KTaO3 (space group Pm-3m), neutral Ta interstitial, 40-atom cell | TPSS (remark: doubtful: the moment doesn't fit the electron count, so bands are partly filled on this k-mesh) | theoretical maximum gap around the Fermi energy: 1.030 eV | theoretical HOMO-LUMO gap: 0.000 eV; vs observed: KTaO3 (Pm-3m): band gap = 3.5 eV (n-type)
ZnGaInO₄ (space group R3m, rhombohedral), neutral hydrogen interstitial, simulation box of 28 atoms | DFT-PBE | theoretical maximum gap around the Fermi energy: 1.217 eV | theoretical HOMO-LUMO gap: 0.000 eV; vs observed: undoped ZnGaInO4 (R-3m): band gap = 3.5 eV (single crystal)
YScSi2O7 (space group C2), neutral O vacancy (site 2 of 4), 33-atom cell | DFT (LDA) | theoretical maximum gap around the Fermi energy: 2.686 eV | theoretical HOMO-LUMO gap: 2.686 eV
MoSSe (space group R3m), under -3% of biaxial strain in the (0001) plane (on the ordered crystal's own axes) | r2SCAN+D3(BJ) | theoretical maximum gap around the Fermi energy: 1.098 eV | theoretical HOMO-LUMO gap: 1.098 eV; vs observed: MoSSe (P3m1): optical gap = 1.68 eV (film, 1 layer, photoluminescence)